{"compound": "theta-alumina", "system": "+0.8% biaxial strain in the (001) plane", "lab value": "unstrained Al2O3 (C2/m): volume = 9.37 Å³/atom (diffraction)", "method": "CHGNet 0.3.0 (machine-learned potential)", "volume [Å³ per atom]": 9.8}
{"compound": "HfTi3AlN3", "space_group": "P-3m1", "method": "PBE", "volume [Å³ per atom]": 12.1}
{"compound": "cubic SrTiO3", "space_group": "Pm-3m", "lab value": "volume = 11.91 Å³/atom (diffraction)", "method": "PBE+U", "volume [Å³ per atom]": 12.4}
{"compound": "21R-SiC", "space_group": "R3m", "system": "+1.5% biaxial strain in the (11-20) plane", "lab value": "unstrained SiC (P3m1): volume = 10.33 Å³/atom (diffraction)", "method": "PBE+D3", "volume [Å³ per atom]": 10.8}
{"compound": "orthorhombic Sn2BiNbO6", "space_group": "Pmm2, no. 25", "method": "rVV10", "volume [Å³ per atom]": 17.1}
{"compound": "orthorhombic Pt2Pd4GeSi2", "space_group": "Amm2, no. 38", "system": "+0.8% uniaxial strain along [001]", "method": "SevenNet-l3i5 (machine-learned potential)", "volume [Å³ per atom]": 15.1}
{"compound": "orthorhombic hafnium oxide (HfO2)", "space_group": "Pca21, no. 29", "system": "-0.8% uniaxial strain along [010]", "lab value": "unstrained HfO2 (P21/c): volume = 11.53 Å³/atom (diffraction)", "method": "PBE", "volume [Å³ per atom]": 11.2}
{"compound": "TlGeI3", "space_group": "R3m", "method": "r2SCAN", "volume [Å³ per atom]": 43.6}